First-principles data

As₂Co₂Ni₃ (110) surface [Ibam, #72], t_film = 10.0 Å by PBEsol -> surface formation energy 1.62 J/m²
osmium disilicide [Cmce, #64], Rh dopant on an Os site (Rh_Os) (site 2 of 2), 1 of 8 replaced by BEEF-vdW (remark: doubtful: it includes the strain energy of another functional's geometry) -> energy of substitution 0.59 eV
Ca2Pd3 [Cmce] by PBEsol -> electronic density of states near the Fermi level (within about 0.2 eV) 0.311 states/eV per atom, VRH shear modulus G 29.49 GPa, VRH Young's modulus 78.63 GPa, polycrystalline Poisson's ratio ν (Hill average) 0.333, vL (polycrystal) 4.278 km/s, polycrystalline transverse sound velocity 2.140 km/s
Cs2MgMnF6 [P4/mmm] by SevenNet-0+D3(BJ) (machine-learned potential) -> K0 60 GPa
FeGeMn₂ [P4/mmm, #123], vanadium dopant on a Mn site, 1 of 16 replaced by PET-OMat-S (machine-learned potential) -> energy of substitution -0.15 eV
ordered HfSe₁.₂Te₀.₈, free-standing 2D crystal by BEEF-vdW -> CBM depth below vacuum 5.02 eV
C₂HfTa₃ [P6₃/mmc, #194], neutral Ta vacancy (V_Ta) (6-fold site), 48 atoms per supercell by r²SCAN+SOC -> electronic density of states near the Fermi level (within about 0.4 eV) 0.584 states/eV per atom
palmierite-type strontium orthovanadate, Al dopant on a vanadium site (Al_V), with 12.5% aluminum by r²SCAN+D3(BJ)-ATM (remark: doubtful: the cell's symmetry or starting geometry may have kept it from a lower structure) -> calculated largest gap near EF 3.436 eV, calculated energy gap between occupied and unoccupied states 0.491 eV [experimental value: undoped Sr3V2O8 (R-3m): optical gap = 3.75 eV (powder, diffuse reflectance edge)]